Simulation summary

Compound  Space group  Theory  Heat of formation [eV atom⁻¹]  measured
BaPdGa2Ge  I4mm  DFT-r2SCAN  -0.63  -
Sr2CuVO3S  P4/nmm  DFT-r2SCAN  -2.36  -
SrLa7Y24O48  P-1  DFT-HSE06  -3.59  -
AlSiSe3  P-31m  r²SCAN+rVV10  -0.72  -
ZnNi7Al16O32  Cm  r²SCAN+U  -2.77  -
Sr5V3O12F  P63/m  r²SCAN+rVV10  -3.27  -
RbCd2Cl5  Cmcm  r²SCAN+rVV10  -1.65  -
γ′-Ni3Al  Pm-3m  r²SCAN+rVV10  -0.42  formation enthalpy = -37.6 kcal/mol, or -0.408 eV/atom (Cu3Au type)
Mg2Al2S5  P-3m1  r²SCAN+rVV10  -1.45  -
Co16GeSi15  Fm-3m  DFT-r2SCAN  -0.29  -
Li2SiS3  Cmc21  DFT-HSE06  -1.17  -
Ho5Tl4  P63/mcm  DFT-r2SCAN  -0.46  -
FeVO4  Cmcm  DFT-r2SCAN  -2.15  FeVO4 (P-1): formation enthalpy = -277.72 kcal/mol (298 K)
SrCu2GeS4  I-42m  DFT-HSE06  -0.91  -
Rb2BaNb2O7  C2/m  DFT-r2SCAN  -2.86  -
Ti3Pd7  P4/mmm  DFT-r2SCAN  -0.60  -
Zr5Sn3  P63/mcm  DFT-r2SCAN  -0.63  formation enthalpy = -570 kJ/mol, or -0.738 eV per atom
AgAu5Si  P4/mmm  DFT-r2SCAN  -0.04  -
NdRh3B2  P6/mmm  r²SCAN+rVV10  -0.73  -
Hg2ZnTe3  Cc  r²SCAN+rVV10  -0.28  -
KGaTe2  I-42d  DFT-r2SCAN  -0.81  -
La3Pt4Al7  C2/m  r²SCAN+rVV10  -0.99  -
DySeF  P4/nmm  HSE06+D3  -3.20  -
Ba2CaPt4Bi4  Immm  DFT-r2SCAN  -0.71  -